Crystal  Space group  Case  Method  Theoretical E_g [eV]  measured
ZrSn3S8  R-3m  -3% uniaxial strain along [0001], other dimensions held  HSE06@PBE  1.47  -
wurtzite LiBr  -  -  PBE0  6.91  LiBr (Fm-3m): optical gap = 7.2 eV (lowest absorption peak)
Pb3S2Se  Immm, #71  +1.5% uniaxial strain parallel to [100]  AM05  0.15  -
Li2HfMoO6  C2, #5  (010) biaxial strain, ε = -0.8%  PBE  2.63  -
Pb2TiSnO6  P4/mmm  -  BLYP  2.32  -
NaSbSeTe  -  freestanding sheet, uniaxially strained by -2.4% along a shortest lattice vector  HSEsol  0.19  -
GaBP2  P3m1, #156  +2% uniaxial strain parallel to [0001]  HSE06@PBE  0.95  -
Ba2ZrTiO6  P4/mmm, #123  -  GW (G0W0 from PBE)  3.09  Ba2ZrTiO6 (alloy, Pm-3m): band gap = 3.3 eV (diffuse reflectance)